According to PBEsol, Si₂TiZr₂ (P4/mbm) has an electron-phonon resistivity at 300 K of 44.1 uOhm cm. At the HSE06 level, Ga₃O₈ScZn₂ (R3̄m) shows a theoretical VBM–CBM gap of 4.40 eV. According to mBJ, Na2TiO3 (Imm2) (remark: doubtful) has a CBM effective mass of 6.55 m_0. At the PBEsol level, Rh₉Ta₂Zr (P3̄m1) (+2% [112̄0] uniaxial strain, lateral dimensions fixed) shows a DOS near E_F (about ±0.4 eV) of 0.712 states/eV per atom, a strain energy per atom of 8.677 meV atom⁻¹ and a stress along the uniaxial loading direction (positive for tension) of 9.230 GPa. According to HISS, RuTa₅ (Cmmm) has a DOS near E_F (about ±0.2 eV) of 0.711 states/eV per atom. According to GFN1-xTB (tight binding), GaAl5SbAs5 (P3m1) (-1.5% biaxial strain in the (0001) plane) has a lowest optical phonon frequency at Γ (imaginary shown as negative) of -37.29 cm^-1. At the PBEsol level, KLiPRb (P6₃mc) shows a ρ of 2.135 g/cm^3, an average nearest-neighbor distance of 2.999 Å, a lattice parameter a of 4.706 Å, a c-axis length of 13.17 Å and a mean Li-site bond distance (CN = 3) of 2.717 Å. At the HISS level, AlN (aluminum nitride) (Fm3̄m) (-2.4% isotropic strain within the (001) plane) shows a theoretical smallest valence-to-conduction band gap at the same k-point of 8.602 eV. When AlN (F-43m) is measured, the smallest direct gap is 5.93 eV (film, spectroscopic ellipsometry). At the r2SCAN level, CsKLi₂Se₄Zr (P2) shows an average nearest-neighbor distance around Cs (CN = 16) of 4.027 Å and an average nearest-neighbor distance around K (CN = 16) of 3.990 Å. According to PET-OMat-S (machine-learned potential), Cd₃SSe₂ (Immm) has an atomic volume of 22.8 Å^3/atom. According to r2SCAN, AlAs₂Ga₂P (I4̄m2) has a theoretical smallest valence-to-conduction band gap at the same k-point of 1.820 eV. At the r2SCAN+rVV10 level, AlInN₄Sc₂ (R3̄m) (+1.5% isotropic strain within the (0001) plane) shows a theoretical smallest valence-to-conduction band gap at the same k-point of 2.610 eV. At the r2SCAN level, BrClH₂O₂Rb₄ (Pm) shows a CBM effective mass of 0.42 m_0. According to SCAN+rVV10, TiNiSi4 (R-3m) has a ΔE_f of -0.35 eV per atom. At the r2SCAN level, FeIn (Cmmm) shows a DOS near E_F (about ±0.4 eV) of 0.568 states/eV per atom, a spin polarization near the Fermi level of -40.39 % and a maximum local spin moment of 2.670 μB. At the HSE06 level, InLaTe₂ (R3m) shows a CBM effective mass of 0.53 m_0. According to PBEsol, C₂Hf₂Zr (R3̄m) has an atomic volume of 14.8 Å^3/atom. At the r2SCAN level, Co₂InTa (Fm3̄m) (constrained to the TaRu₂In lattice) shows a lowest optical phonon frequency at Γ (imaginary shown as negative) of 123.2 cm^-1. At the PBEsol level, Ru₂TaV (P4/mmm) shows a K_0 of 270 GPa. According to RPA@r2SCAN, SeO₂ (selenium dioxide) (Ama2) (remark: doubtful: it includes the strain energy of another functional's geometry) has a ΔE_f of -0.74 eV per atom. As measured, SeO2 (P42/mbc) has a formation enthalpy of -225 kJ/mol (298 K). According to r2SCAN+SOC, P₂Rb₄Zn (R3̄m) has a hole eff. mass (directional harmonic avg.) of 2.036 m_0. At the r2SCAN-L level, PtTa₆W (I4/mmm) shows an atomic volume of 17.5 Å^3/atom. At the r2SCAN level, AlMo₂Rh (Cmmm) shows a ΔE_f of -0.20 eV per atom. According to r2SCAN, pyrochlore Lu2Ti2O7 (Fd-3m) (+1% biaxial strain in the (001) plane, other dimensions held) has an average nearest-neighbor distance of 2.019 Å, a minimum distance from O to its nearest neighbors of 1.958 Å and a maximum distance from O to its first-shell neighbors of 2.179 Å.